First-principles data

As measured, SnO2 (Pbcn) has a band gap of 3.74 eV (film, optical transmission). When alpha-PbO2-type tin(IV) oxide is calculated with HSE06, the calculated band gap is 3.13 eV. When Pt$_5$Cu in Cmmm is calculated with r2SCAN, the net spin moment is 0.00 μB per atom. We ran r²SCAN+rVV10 on RbAlTiO$_4$ in P2$_1$/m and found that its separation between the self-trapped electron level and the bottom of the conduction band is 1.55 eV, its energy gain on self-trapping of an excess electron is 0.67 eV and its E$_{CBM}$ − E$_{level}$ for an electron self-trapped on titanium is 1.55 eV. We ran r2SCAN on Hf$_3$NbCo$_8$ in R3m and found that its net spin moment is 0.77 μB per atom. When Hf2PbN in #194 is calculated with r2SCAN, the modulus of rigidity is 64 GPa and the Young's modulus is 168 GPa. When Sr$_3$YBiSe$_3$ in I-43m is calculated with r2SCAN, the cell volume per atom is 31.1 Å^3/atom. We ran r²SCANh on AlReO$_4$ in C2/m and found that its net spin moment is 0.00 μB per atom. When KBaHfWO$_6$ in F-43m is calculated with r2SCAN, the calculated band gap is 0.00 eV. We ran HSE06 on ordered W$_{0.5}$Mo$_{0.5}$O$_3$ in P2$_1$/m and found that its calculated E$_g$ (direct) is 3.36 eV and its bandgap calculated with spin–orbit coupling (SOC) is 2.89 eV. When the Ge$_8$AsTe(001) surface in Cmc2$_1$ is calculated with r²SCAN+D4, the surface energy σ is 0.12 J m-2. We ran r²SCAN+rVV10 on a neutral Te vacancy in SrPbTe2 in R-3m and found that its ΔM$_{tot}$ per vacancy is 0.00 μB. When the (11-1) surface of AlSbO4 in P2/c is calculated with r2SCAN, the surface energy σ is 1.43 J m-2.